Calculated properties

Task: estimate the DFT-r2SCAN result for mercury zinc tin antimonide (HgZnSn2Sb4) [I-4] (at 4.5 gigapascals).
Answer: volume 30.6 Å³/atom

Task: estimate the MS-B86bl result for Ta3Sn intermetallic [Cmcm].
Answer: volume 18.5 Å³/atom
In experiments on Ta3Sn (Pm-3n), the volume is 18.36 Å³/atom (diffraction).

Q: What does DFT-r2SCAN give for Zr2Ni2Sn [Cmmm] (-0.75% biaxial strain in the (010) plane)?
A: The volume is 17.4 Å³/atom.
Experimentally, unstrained Zr2Ni2Sn (P4/mbm) has a volume of 17.05 Å³/atom (diffraction).

Task: estimate the DFT-HSE06 result for WO2 [Fm-3m].
Answer: volume 9.7 Å³/atom
In experiments on WO2 (P21/c), the volume is 11.09 Å³/atom (diffraction).

Task: estimate the rev-vdW-DF2 result for Ra2AsI [R-3m] (uniaxial strain ε = -3% along [11-20]).
Answer: volume 44.4 Å³/atom

Q: What does DFT-PBEsol give for Cu2GaAlO4 [P-3m1] (at 8 GPa)?
A: The volume is 10.0 Å³/atom.

Task: estimate the DFT-r2SCAN result for lanthanum nickel germanide (La2Ni3Ge) [P-6m2] (ε_biax = -1% in the (0001) plane).
Answer: volume 19.9 Å³/atom

Q: What does PET-OMat-S (machine-learned potential) give for Mg3Hf2Ru [P4/mmm]?
A: The volume is 20.8 Å³/atom.

Task: estimate the optB86b-vdW result for bismuth gallium tungsten oxide (BiGaWO6) [P312].
Answer: volume 12.8 Å³/atom

Task: estimate the PET-OMAD-S+D3(BJ) (machine-learned potential) result for gamma′-gallium selenide [R-3m].
Answer: volume 23.0 Å³/atom
When GaSe (P63/mmc) is measured, the volume is 24.13 Å³/atom (diffraction).

Task: estimate the HSE12s result for strontium lanthanum gold phosphide (SrLaAu2P2) [P-3m1] (uniaxial strain ε = -2.4% along [11-20]).
Answer: volume 22.5 Å³/atom

Q: What does DFT-HSE06 give for Cu2HgSiSe2Te2 [C2]?
A: The volume is 25.4 Å³/atom.

Task: estimate the DFT (LDA) result for CaIr2BP [I4mm].
Answer: volume 14.1 Å³/atom

Q: What does MS1 give for potassium gold sulfide (KAu3S2) [P-3m1]?
A: The volume is 27.9 Å³/atom.

Task: estimate the HSE12 result for iridium indium boride (Ir2In2B) [Immm] (at 4.5 gigapascals).
Answer: volume 15.3 Å³/atom

Task: estimate the OFR2 result for TlHfS2Cl [P21/m] (uniaxial strain ε = -1.5% along [010]).
Answer: volume 25.2 Å³/atom